First-principles data

| Crystal | Symmetry | Case | Functional | Result | expt. |
|---|---|---|---|---|---|
| tetragonal perovskite PTO | - | +1% biaxial strain in the (100) plane | GGA-PBEsol | lowest ω_opt(Γ) (< 0 if imaginary) 93.18 cm^-1; orientation-averaged phonon thermal conductivity at 300 K 4.568 W/(m·K); phonon thermal conductivity perpendicular to the c-axis at 300 K 5.321 W/(m·K); lattice thermal conductivity κ_L along c at 300 K 3.061 W/(m·K); isotopically pure lattice thermal conductivity κ_pure at 300 K, averaged over x, y and z 4.577 W/(m·K) | unstrained PbTiO3 (P4mm): thermal conductivity 2 W/(m K) (single crystal), thermal conductivity 5.03 W/(m K) (300 K) |
| Ga1 La2 Si2 | No. 71 | - | PET-MAD-S 1.6 (machine-learned potential) | lowest ω_opt(Γ) (< 0 if imaginary) 79.43 cm^-1 | - |
| S2 Se4 Zr3 | No. 156 | on the lattice of Ti3S2Se4 | r2SCAN+D3(BJ) | lowest ω_opt(Γ) (< 0 if imaginary) 33.83 cm^-1 | - |
| As1 Cd1 Ge2 Mg1 P3 | No. 1 | +4.5% uniaxial strain along [010] | GGA-PBEsol | lowest ω_opt(Γ) (< 0 if imaginary) 66.83 cm^-1 | - |
| LGSe | No. 156 | - | PET-OMat-S (machine-learned potential) | lowest ω_opt(Γ) (< 0 if imaginary) 50.59 cm^-1 | - |
| Al1 Cu2 Ni2 | No. 139 | -2% biaxial strain in the (001) plane | r²SCAN | lowest ω_opt(Γ) (< 0 if imaginary) 158.2 cm^-1 | - |
| SnCd4Se5 | I-4 | - | r²SCAN | lowest ω_opt(Γ) (< 0 if imaginary) 36.95 cm^-1; relative permittivity ε_r (electronic contribution, averaged over directions) 7.072; orientationally averaged refractive index in the long-wavelength limit 2.659 | - |
| Cu1 Mg2 Sc2 | No. 139 | - | GGA-PBEsol | lowest ω_opt(Γ) (< 0 if imaginary) 121.4 cm^-1 | - |
| O1 Se3 Te1 | No. 1 | -1% biaxial strain in the (010) plane | r²SCAN | lowest ω_opt(Γ) (< 0 if imaginary) 35.83 cm^-1 | - |
| Ca1 Cu1 Mg1 | No. 129 | - | GGA-PBEsol | lowest ω_opt(Γ) (< 0 if imaginary) 98.88 cm^-1; ρ_ab (phonon-limited, 300 K) 7.463 μΩ-cm; c-axis electron-phonon resistivity at 300 K 14.50 μΩ-cm; e-ph coupling constant 0.244; 300 K electron mean free path 13.77 nm | - |
| CV2 | P-3m1 | +2.4% uniaxial strain along [11-20], other dimensions held | HSE | lowest ω_opt(Γ) (< 0 if imaginary) 170.8 cm^-1 | - |
| Al5 Cu1 Ti2 | No. 123 | - | PET-OMAD-S (machine-learned potential) | lowest ω_opt(Γ) (< 0 if imaginary) 13.58 cm^-1 | - |
| Pb4Zr3O10 | I4/mmm | - | HSE | lowest ω_opt(Γ) (< 0 if imaginary) -120.1 cm^-1 | - |
| As4 In4 S1 Zn1 | No. 160 | - | r²SCAN | lowest ω_opt(Γ) (< 0 if imaginary) 32.19 cm^-1 | - |
| Hf1 Mo2 Te8 W1 | No. 5 | - | rVV10 | lowest ω_opt(Γ) (< 0 if imaginary) 53.32 cm^-1 | - |
| La2 Mg1 Y1 | No. 225 | - | GGA-PBEsol | lowest ω_opt(Γ) (< 0 if imaginary) 87.67 cm^-1 | - |
| Al1 La3 O1 | No. 221 | - | PET-MAD-S 1.6 (machine-learned potential) | lowest ω_opt(Γ) (< 0 if imaginary) 71.28 cm^-1 | - |
| wurtzite boron phosphide | - | +2.25% biaxial strain in the (11-20) plane, other dimensions held | HSE | lowest ω_opt(Γ) (< 0 if imaginary) 226.3 cm^-1 | - |
| Au1 Mg4 Pd2 Rh1 | No. 166 | +1% uniaxial strain along [0001] | r²SCAN | lowest ω_opt(Γ) (< 0 if imaginary) 79.03 cm^-1 | - |
| L11 PtCu | No. 166 | +3% biaxial strain in the (11-20) plane | HSE | lowest ω_opt(Γ) (< 0 if imaginary) 88.13 cm^-1 | - |
| Sn1 Y1 | No. 63 | - | GGA-PBEsol | lowest ω_opt(Γ) (< 0 if imaginary) 71.58 cm^-1 | - |
| K4TeSe | P4/mmm | on the lattice of Rb4TeSe | HSE | lowest ω_opt(Γ) (< 0 if imaginary) 48.93 cm^-1 | - |
| Li2 Mg1 S4 Sb1 | No. 121 | - | GGA-PBEsol | lowest ω_opt(Γ) (< 0 if imaginary) 45.17 cm^-1 | - |
| Al1 Ga3 Ir4 | No. 123 | - | PET-OMat-S (machine-learned potential) | lowest ω_opt(Γ) (< 0 if imaginary) 55.21 cm^-1 | - |